Calculated properties

[r²SCAN] ZrNbN2 (space group C2/m): cell volume per atom = 11.4 Å³/atom
[r²SCAN] SrCaAu2Al2 (space group P-3m1): cell volume per atom = 23.6 Å³/atom
[HSE06] Ba2MgS2BrCl (space group I4mm): cell volume per atom = 28.6 Å³/atom
[PET-MAD-S 1.6 (machine-learned potential)] Cd3HgSTe3 (space group P3m1): cell volume per atom = 32.7 Å³/atom
[PBEsol] GeS2 (space group I41/amd): cell volume per atom = 20.6 Å³/atom; vs experimental value: GeS2 (I-42d): volume 22.88 Å³/atom (diffraction)
[PBEsol] CSi4 (space group Imm2): cell volume per atom = 15.4 Å³/atom
[r2SCAN+rVV10] Sr3Ca3SnS8 (space group R-3m): cell volume per atom = 26.0 Å³/atom
[HSE06] Cs2V2TeSSe4 (space group P1): cell volume per atom = 32.9 Å³/atom
[vdW-DF3-opt1] NaAgCaPbCl6 (space group R3): cell volume per atom = 26.3 Å³/atom
[PET-OMAD-S (machine-learned potential)] Ca2HgNSb (space group P4/mmm): cell volume per atom = 21.1 Å³/atom
[vdW-DF3-opt1] CdHfF6 (space group Fm-3m): cell volume per atom = 18.8 Å³/atom
[PET-MAD-S 1.6 (machine-learned potential)] Cs4AuAgAs2 (space group C2/m): cell volume per atom = 36.7 Å³/atom
[HSE06+D3(BJ)] TiZr3SeTe7 (space group Pm): cell volume per atom = 26.4 Å³/atom
[PBEsol] In2SnS (space group I-42d): cell volume per atom = 30.5 Å³/atom
[PBEsol] PbGe2Si5 (space group I-42m): cell volume per atom = 22.6 Å³/atom
[SCAN+rVV10] YPdCu2 (space group Fm-3m): cell volume per atom = 16.1 Å³/atom